PBEsol run on La2MnAlO6 (P4/mmm) finished: density of electronic states g(E) within roughly 0.2 eV on either side of the Fermi level = 0.224 states/eV per atom, highest spin moment of any atom = 2.992 μ_B
PBEsol run on hcp Cu, (11-20)-plane biaxial strain: +3% finished: volume = 12 A^3/atom; vs measured: unstrained Cu (Fm-3m): volume 11.81 Å³/atom (diffraction)
PET-MAD-S 1.6 (machine-learned potential) run on NbTi3Si4 (Pm) finished: GH = 101.7 GPa, E_VRH = 248.7 GPa, Poisson's ratio from the Hill-averaged bulk and shear moduli = 0.223, longitudinal acoustic velocity (polycrystalline average) = 7.657 km/s, polycrystalline transverse sound velocity = 4.574 km/s, Debye temperature from elastic constants = 612.5 K
TPSS run on CrFe3O6 (R3) finished: total magnetic moment per atom = 0.2 μ_B/atom
PBE run on ScNaInHg (P4/nmm) (remark: without LO-TO splitting) finished: maximum zone-center phonon frequency (no LO-TO splitting) = 220 cm⁻¹
LDA run on PbPd3Se4 (Pmmm) finished: volume = 23 A^3/atom
LDA run on Si (Pm-3m) finished: volume = 16 A^3/atom; vs measured: Si (Fd-3m): volume 20.02 Å³/atom (298 K, diffraction)
PET-OMat-S (machine-learned potential) run on InGaAlAs3 (P63mc) finished: bulk modulus = 57 GPa